At the r²SCAN level, Mg3Ti2O5 (space group P-3m1) shows a magnetic moment per atom of 0.0 μB per atom.
At the r2SCAN+rVV10 level, Na4SnS4 (space group P-421c) shows a magnetic moment per atom of 0.0 μB per atom.
At the r2SCAN+rVV10 level, UO2(SeO3) (space group P21/m) shows a magnetic moment per atom of 0.0 μB per atom.
According to r²SCAN, Rb3NaMg4H12 (space group Im-3m) has a magnetic moment per atom of 0.0 μB per atom.
According to r²SCAN, EuGeF (space group R-3m) (remark: the magnetic order is undecided) has a magnetic moment per atom of 0.0 μB per atom.
At the r2SCAN+rVV10 level, LaAlF6 (space group C2/m) shows a magnetic moment per atom of 0.0 μB per atom.
According to r²SCAN, ZrCuGe2 (space group P4/nmm) has a magnetic moment per atom of 0.0 μB per atom.
At the r²SCAN level, Pt3PbB (space group P4mm) shows a magnetic moment per atom of 0.0 μB per atom.
According to r²SCAN, TlMgF3 (space group Pm-3m) has a magnetic moment per atom of 0.0 μB per atom.
At the r²SCAN level, D019 Fe3Sn shows a magnetic moment per atom of 2.0 μB per atom. Measurements on it find a net moment of 1.7 μB/atom (at 2 K, by SQUID magnetometry, on a single crystal).
According to GGA-PBE, LuZr3 (space group Pm-3m) has a magnetic moment per atom of 0.0 μB per atom.
At the r2SCAN+D4 level, Al2TeSe (space group P21/m) shows a magnetic moment per atom of 0.0 μB per atom.
According to r2SCAN+U, RbFeO2 (space group Fd-3m) has a magnetic moment per atom of 0.0 μB per atom.
At the r2SCAN+rVV10 level, Tl2Zn3S4 (space group P-4m2) shows a magnetic moment per atom of 0.0 μB per atom.
According to GGA-PBEsol, Pd9B (space group P-31m) has a magnetic moment per atom of 0.0 μB per atom.
According to r²SCAN, Pr2ThCo4I (space group P-6m2) (remark: 4f moments left out) has a magnetic moment per atom of 0.0 μB per atom.